Simulation summary

Task: estimate the PBE result for the (010) surface of PtPdGeSi [P21/m] (7.2 Å film).
Answer: electronic DOS in a window of about ±0.2 eV centered on the Fermi energy 0.432 states/eV per atom

Task: estimate the LDA result for fluorite-type Al2Cu [Fm-3m].
Answer: electronic DOS in a window of about ±0.2 eV centered on the Fermi energy 0.282 states/eV per atom and Fermi velocity averaged over the Fermi surface 11.44 10⁵ m/s

Q: What does PBEsol give for the (001) surface of WGe [P213] (12.5 Å film)?
A: The electronic DOS in a window of about ±0.2 eV centered on the Fermi energy is 0.595 states/eV per atom.

Q: What does PBEsol give for a (010) slab of orthorhombic NiSb2 [Pnnm, orthorhombic] (film 6.4 angstroms in thickness)?
A: The electronic DOS in a window of about ±0.2 eV centered on the Fermi energy is 0.908 states/eV per atom.

Task: estimate the PBEsol result for the (010) surface of PtPdSi2 [Pmn21] (11.1 Å film).
Answer: electronic DOS in a window of about ±0.2 eV centered on the Fermi energy 0.312 states/eV per atom

Q: What does vdW-DF2 give for orthorhombic NiFe [Pmma, orthorhombic]?
A: The electronic DOS in a window of about ±0.2 eV centered on the Fermi energy is 0.849 states/eV per atom, the Fermi velocity averaged over the Fermi surface is 3.150 10⁵ m/s, the spin polarisation of the electronic states near the Fermi level is -65.98 % and the largest local magnetic moment (spin contribution) is 2.608 Bohr magnetons.
In the lab, NiFe (alloy, Fm-3m) shows an ordered moment of 2.6 μB (for Fe, neutron diffuse scattering).

Task: estimate the PBEsol result for a (010) slab of monoclinic Hf2WTiC4 [C2/m, monoclinic] (film 7.9 angstroms in thickness).
Answer: electronic DOS in a window of about ±0.2 eV centered on the Fermi energy 0.299 states/eV per atom

Q: What does LDA give for a (100) slab of ε-AuSn2 (film 3.5 angstroms in thickness)?
A: The electronic DOS in a window of about ±0.2 eV centered on the Fermi energy is 0.479 states/eV per atom.

Q: What does LDA give for the (110) surface of Co2PdNi2 [I4mm] (3.5 Å film)?
A: The electronic DOS in a window of about ±0.2 eV centered on the Fermi energy is 1.313 states/eV per atom, the spin polarisation of the electronic states near the Fermi level is -75.10 % and the largest local magnetic moment (spin contribution) is 1.869 Bohr magnetons.

Task: estimate the WC result for a (010) slab of orthorhombic TiSi [Cmmm, orthorhombic] (film 12.3 angstroms in thickness).
Answer: electronic DOS in a window of about ±0.2 eV centered on the Fermi energy 0.691 states/eV per atom

Q: What does r²SCAN give for a (11-20) slab of trigonal HfMoCN [P3m1, trigonal] (film 7.4 angstroms in thickness)?
A: The electronic DOS in a window of about ±0.2 eV centered on the Fermi energy is 0.509 states/eV per atom.

Q: What does WC+SOC give for orthorhombic ordered NbAs0.5P0.5 [Imm2, orthorhombic] (remark: doubtful)?
A: The electronic DOS in a window of about ±0.2 eV centered on the Fermi energy is 0.172 states/eV per atom and the Fermi velocity averaged over the Fermi surface is 3.079 10⁵ m/s.